Crystal & Space group & Functional & Atomic volume [A^3/atom] & observed \\
\hline
tetragonal ordered MgSn$_{0.5}$Ge$_{0.5}$N$_{2}$ & I$\bar{4}$ & r2SCAN meta-GGA & 12.8 & - \\
monoclinic O$_{2}$Sc$_{2}$Te & P2$_{1}$/m & r2SCAN+rVV10 & 16.9 & - \\
orthorhombic Al$_{4}$C$_{4}$Si & Pnnm & r2SCAN meta-GGA & 11.1 & Al4C4Si (P63mc): volume 11.20 Å³/atom (298 K, diffraction) \\
orthorhombic Cu$_{3}$PSSe$_{3}$ & Pmn2$_{1}$ & r2SCAN meta-GGA & 19.5 & - \\
La4Si4O13 & P-1 & r2SCAN meta-GGA & 14.7 & - \\
hexagonal Al$_{3}$N$_{4}$Ta & P6$_{3}$/mmc & r2SCAN meta-GGA & 8.8 & - \\
orthorhombic HoIrSi & Pnma & r2SCAN meta-GGA & 17.6 & volume 17.55 Å³/atom (diffraction) \\
Mg3Ta4O12F2 & C2/c & r2SCAN meta-GGA & 11.4 & - \\
trigonal O$_{6}$PbSbTa & P312 & r2SCAN meta-GGA & 14.7 & - \\
orthorhombic NiO$_{8}$Rh$_{3}$ & Pmmm & r2SCAN meta-GGA & 10.0 & - \\
tetragonal SiW$_{3}$ & P4/nmm & r2SCAN meta-GGA & 14.9 & - \\
hexagonal CuSiTb & P6$_{3}$/mmc & r2SCAN meta-GGA & 18.7 & - \\